Crystal, Space group, Case, Theory, Remark, Result, experiment
NiGaAl, F-43m, -, SevenNet-0 (machine-learned potential), without LO-TO splitting, highest zone-center phonon frequency 249 cm⁻¹, -
anatase titanium dioxide, I4₁/amd, -, PET-OMAD-S (machine-learned potential), -, volume 11.3 Å³ per atom, "volume 11.37 Å³/atom (298 K, diffraction)"
Nb5RuCN5, P3m1, -, PET-OMat-S (machine-learned potential), -, lowest optical phonon at the zone centre (negative if imaginary) -140.1 cm⁻¹, -
VSe2, R-3m, on the lattice of TaSe2, rVV10, -, lowest optical phonon at the zone centre (negative if imaginary) 99.89 cm⁻¹, -
Fe₃TiSi₂, P3̄m1, -, rSCAN, -, calculated band gap 0.60 eV, -
Zn₄InGaO₇, P6₃/mmc, "-3.6% biaxial strain in (112̄0), no Poisson relaxation", PBEsol, without LO-TO splitting, highest zone-center phonon frequency 694 cm⁻¹, -
Y₄TeSe₃F₄, Cm, -, HSE06, -, calculated band gap 1.94 eV, -
TiZn₆Rh, Fm3̄m, -, PBEsol, -, shear modulus (Hill average) 52.23 GPa; Young's modulus (Hill average) 137.9 GPa; elastic constant C11 173.7 GPa; elastic constant C12 104.5 GPa; elastic constant C44 68.85 GPa; Poisson's ratio (Hill average) 0.320, -
SnSbSe₃, R3̄, -, optB88-vdW, without LO-TO splitting, highest zone-center phonon frequency 220 cm⁻¹, -
Mg2SiGeN4, Pc, -, r2SCAN, -, volume 11.2 Å³ per atom, -
Sb₃Se₂, R3̄m, under biaxial strain of -1.2% in the (0001) plane, HSE06, -, calculated band gap 0.00 eV, -
3R-tungsten disulfide, -, shear strain of +2.4% between the [112̄0] and [11̄00] directions, rVV10, -, lowest optical phonon at the zone centre (negative if imaginary) 278.2 cm⁻¹, -